DFT results

- gamma-magnesium orthosilicate, Ga incorporated on the Si sublattice (GaSi), 25% Ga-doped: PBEsol calculated widest gap near the Fermi level 4.378 eV, calculated gap between filled and empty levels 0.000 eV [experimental value: undoped Mg2SiO4 (forsterite, Pnma): optical gap = 7.5 eV (single crystal, onset of absorption, possibly excitonic, band gap may be higher, optical transmission)]
- anatase-type ZrO2 (space group I41/amd): HSE06@PBE calculated widest gap near the Fermi level 5.892 eV, calculated gap between filled and empty levels 5.892 eV [experimental value: ZrO2 (phase not stated): band gap = 5.8 eV (indirect)]
- Cs2IBr (space group I4/mmm), S substituting for Br, under -0.8% of biaxial strain in the (001) plane, 1 in 8: PBEsol calculated widest gap near the Fermi level 3.358 eV, calculated gap between filled and empty levels 0.000 eV
- TlScS2 (space group P63/mmc), under +1% of biaxial strain in the (0001) plane: r²SCAN0 calculated widest gap near the Fermi level 2.228 eV, calculated gap between filled and empty levels 2.228 eV [experimental value: unstrained TlScS2 (P63/mmc): band gap = 1.51 eV (optical)]